Calculated properties

DFT (PBE) predicts that HfGe4SiN8 [C2/m, #12] has a hole eff. mass (directional harmonic avg.) of 0.457 mₑ.
PET-OMat-S (machine-learned potential) gives α-Si3N4 [P31c] (-2.4% uniaxial strain along [11-20]) a volume per atom of 10.5 Å3/atom. When unstrained Si3N4 (P31c) is measured, the volume is 10.49 Å³/atom (diffraction).
DFT (PBE) predicts that TaZrC2 [R-3m] (on the lattice of TaNbC2) has an electronic density of states near the Fermi level (within about 0.2 eV) of 0.269 states/eV per atom and an average v_F of 7.504 10⁵ m/s.
DFT (PBE) predicts that Fe3Co5 [Pmm2, #25] has an electronic density of states near the Fermi level (within about 0.2 eV) of 0.871 states/eV per atom, a spin polarization ratio near the Fermi energy of -64.52 % and a highest spin magnetic moment among all atomic sites of 2.750 μ_B.
DFT-LDA predicts that HfAsI [P3m1] has an electron effective mass of 0.46 mₑ.
PET-OMat-S+D3(BJ) (machine-learned potential) gives marcasite-type RuSb2 (ε_biax = +2% in the (001) plane, all other strains zero) a strain-induced change in total energy of 18.23 meV per atom and an average in-plane normal stress (+ tensile, − compressive) of 6.485 GPa.
TPSS predicts that BiTaTe4 [P-6m2, #187] has an electronic density of states near the Fermi level (within about 0.2 eV) of 0.880 states/eV per atom.
PET-MAD-S 1.6 (machine-learned potential) predicts that Pd4Al3Ga [R3] has a Voigt–Reuss–Hill shear modulus of 62.93 GPa, a Hill Young's modulus E_H of 164.2 GPa, a single-crystal elastic constant C11 of 222.4 GPa, a single-crystal elastic constant C12 of 97.44 GPa, a single-crystal elastic constant C13 of 98.36 GPa and a single-crystal elastic constant C33 of 230.4 GPa.
PET-MAD-S 1.6+D3(BJ) (machine-learned potential) predicts that AlBN2 [P-4m2, #115] (+1.2% [100]/[001] shear strain) has a strain-induced change in total energy of 0.815 meV per atom and a shear stress component of 2.733 GPa.
DFT (PBE) predicts that YGaAlN3 [Cm] (-1.5% uniaxial strain along [100]) has a volume per atom of 13.0 Å3/atom.
DFT (PBEsol) gives Zr2SiGe [Pmn21, #31] (-1% biaxial strain parallel to (001)) a largest Zr–ligand distance in the first coordination shell of 2.974 Å and a relative change in the (001) interplanar spacing of 0.535 %.
DFT (PBE) predicts that Cd3Zn3S5Te [P3m1, #156] (remark: doubtful: it includes the strain energy of another functional's geometry) has an E_f of -0.68 eV/atom.
MEAM (force field) predicts that MnFeNi6 [Cmmm, #65] has a volume per atom of 11.3 Å3/atom.
HSE06 hybrid DFT predicts that Sc2Ge2Se5 [P-3m1] has a calculated band gap E_g of 1.20 eV.
DFT (PBE) predicts that a sheet of Ge2SSe (remark: doubtful: it relaxed to a cell whose proportions differ from the given one's by over 8%) has an electron affinity (EA) of 3.59 eV.
r2SCAN meta-GGA gives L12 Cu3Al a volume per atom of 12.1 Å3/atom.